## NaBiS2 (space group R-3m, No. 166), -1.6% biaxial strain in the (0001) plane
DFT-PBEsol results
remark: doubtful
hole eff. mass (directional harmonic avg.): 1.125 m₀

## Tl2Y2S3O (space group Pm)
MS2 results
hole eff. mass (directional harmonic avg.): 0.449 m₀

## Sn3SiSe8 (space group C2/m, No. 12)
PET-MAD-S 1.6 (machine-learned potential) results
bulk modulus B0: 46 GPa

## NaCdBO3 (space group C2/c), on the lattice of NaMgBO3
DFT (r2SCAN) results
⟨dNN⟩: 1.629 Å
average of the 6 shortest interatomic distances from the Cd site: 2.162 Å

## Ga2AlBN4 (space group Pm, No. 6), -1% biaxial strain in the (001) plane
HSE06@PBE results
theoretical Eg: 3.70 eV

## C15 MgCu2, at 5 GPa
RPBE results
density of states within about 0.2 eV of the Fermi energy: 0.406 states/eV per atom

## SnZnTe2, freestanding sheet
LAK results
hole eff. mass (directional harmonic avg.): 0.208 m₀

## CoNi3Si4 (space group R3, No. 146), +2% biaxial strain in the (0001) plane
DFT-PBE results
density of states within about 0.2 eV of the Fermi energy: 0.323 states/eV per atom
energy difference ΔE with respect to the unstrained lattice: 8.228 meV per atom
average of the two in-plane principal stresses (tension taken as positive): 5.640 GPa

## PtNiGeSi (space group Pmn21), +1.5% uniaxial strain along [010]
DFT (LDA) results
density of states within about 0.2 eV of the Fermi energy: 0.261 states/eV per atom
energy difference ΔE with respect to the unstrained lattice: 1.464 meV per atom
tension-positive uniaxial stress: 2.075 GPa

## InBN2 (space group R3m, No. 160)
PET-OMAD-S (machine-learned potential) results
elastic modulus C11: 83.36 GPa
elastic modulus C12: 268.1 GPa
elastic modulus C13: 110.5 GPa
elastic modulus C33: 529.8 GPa
elastic modulus C44: 68.74 GPa

## Hg6PAs3 (space group R-3m, No. 166)
DFT-PBEsol results
crystal density: 9.477 g/cm^3
a: 8.706 Å
c lattice constant: 11.69 Å
average of the 4 shortest interatomic distances from the Hg site: 2.760 Å

## In5AlN6 (space group P31m, No. 157)
DFT (r2SCAN) results
theoretical Eg^dir: 0.624 eV

## MoN (space group P-6m2, No. 187), on the lattice of TaN
revTPSS results
density of states within about 0.2 eV of the Fermi energy: 0.588 states/eV per atom
average band velocity magnitude at EF: 5.915 10⁵ m/s

## CrFeO3 (space group R32), +0.75% biaxial strain in the (11-20) plane
DFT-PBE results
theoretical Eg: 0.46 eV
expt.: unstrained CrFeO3 (alloy, R-3c): band gap 1.67 eV (diffuse reflectance at room temperature)

## AlTaO4 (space group I-4m2, No. 119)
DFT (LDA) results
volume: 11.3 Å³/atom
expt.: AlTaO4 (C2/m): volume 11.73 Å³/atom (diffraction)

## sigma-Ta2Al, +0.5% uniaxial strain along [110]
DFT-PBEsol results
mean transverse strain ε_trans: -0.129 %